- Ba2 O9 Sr1 Ti3 (space group Cmmm, No. 65): DFT-PBEsol longest Ti–neighbour distance in the first coordination sphere 1.997 Å
- Cu3TeS3Cl (space group R3m): SevenNet-0 (machine-learned potential) (remark: without LO-TO splitting) highest Γ-point phonon frequency 314 cm^-1; vs expt.: highest zone-centre phonon 359 cm⁻¹ (powder, Raman)
- Al2 As1 Ga1 P2 (space group P3m1, No. 156): HSE06@PBE calculated bandgap 2.2 eV
- Cd3 S2 Te1 (space group I-4m2, No. 119): Stillinger-Weber (force field) bulk elastic modulus 53 GPa
- C2 Nb1 Ti1 W1 (space group R3m, No. 160): PET-OMat-S (machine-learned potential) average volume per atom 12 Å³/atom
- Al2 B1 In1 N4 (space group P3m1, No. 156): DFT-PBE length of lattice vector a 3.116 Å, c 10.23 Å, density 4.545 g/cm^3, ⟨d_NN⟩ 1.802 Å
- Hf3SiO8 (space group Cmmm): GW (G₀W₀@PBEsol) calculated bandgap 4.5 eV
- ordered InP0.25As0.75 (space group Pmm2, No. 25), (001) biaxial strain, ε_∥ = +2.4%, ε_⊥ = 0: r²SCAN+D3(BJ) (remark: doubtful: the gap is so narrow that the bands may be crossed or inverted) calculated smallest valence-to-conduction band gap at the same k-point 0.018 eV
- Ag6 Si1 Zn1 (space group Pmm2, No. 25), (001) biaxial strain, ε_∥ = +2.25%, ε_⊥ = 0: DFT-PBE density of states within about 0.2 eV of the Fermi energy 0.260 states/eV per atom, strain energy per atom 10.45 meV atom⁻¹, average in-plane stress (tensile positive) 4.027 GPa
- WTaO4 (space group I-4m2), at 12 GPa, started as I-4m2: DFT-r2SCAN calculated bandgap 0.0 eV
- Zr4S5Se3 (space group Cm): DFT-r2SCAN calculated smallest valence-to-conduction band gap at the same k-point 0.347 eV
- Pt2Pd2GeSi3 (space group Pm), +3% uniaxial strain along [001], other dimensions held: DFT-r2SCAN density of states within about 0.4 eV of the Fermi energy 0.268 states/eV per atom, strain energy per atom 10.57 meV atom⁻¹, axial stress under uniaxial loading (tensile positive) 7.090 GPa